First-principles data

r2SCAN predicts that monoclinic NbBaCsS4 in #11 has a V/N of 34.0 A^3/atom.
r2SCAN gives rhombohedral FeCoBi2O6 in #146 a V/N of 11.7 A^3/atom.
r²SCAN+rVV10 predicts that Ba5Cd2Sb4O2 in C2/m has a V/N of 29.5 A^3/atom. In the lab, it shows a volume of 29.47 Å³/atom (200 K, diffraction).
r²SCAN+rVV10 gives stannite HgCu2SiTe4 a V/N of 27.5 A^3/atom.
r2SCAN gives orthorhombic Ca2BN in #62 a V/N of 19.2 A^3/atom.
r²SCAN+rVV10 predicts that orthorhombic Pb2SnO4 (lead orthostannate) in #55 has a V/N of 17.1 A^3/atom.
r²SCAN+rVV10 gives Ag2MgSiSe4 in I-4 a V/N of 24.8 A^3/atom.
r2SCAN predicts that hexagonal Co3ScGe2 in #194 (no spin) has a V/N of 13.0 A^3/atom.
HSE06 predicts that orthorhombic Tb2TeS2 in #62 has a V/N of 24.3 A^3/atom.
HSEsol gives rhombohedral Ga4HgSb4Te in #160 a V/N of 29.1 A^3/atom.
r²SCAN+U gives monoclinic MnCuSr3O6 in #15 a V/N of 13.2 A^3/atom.
vdW-DF3-opt2 predicts that Ta3WTe2S6 in Imm2 has a V/N of 20.8 A^3/atom.
r²SCAN+rVV10 predicts that TiNb2C3 in P-3m1 has a V/N of 10.8 A^3/atom.
HSE06+D3 gives Sb2S3 in Pnma a V/N of 23.0 A^3/atom. Experiment gives Sb2S3 (Pnma) a volume of 24.41 Å³/atom (diffraction).
r2SCAN predicts that monoclinic TlNb8C4 in #12 has a V/N of 14.6 A^3/atom.
r²SCAN+rVV10 predicts that cubic Sc3SbTe3 in #221 has a V/N of 28.0 A^3/atom.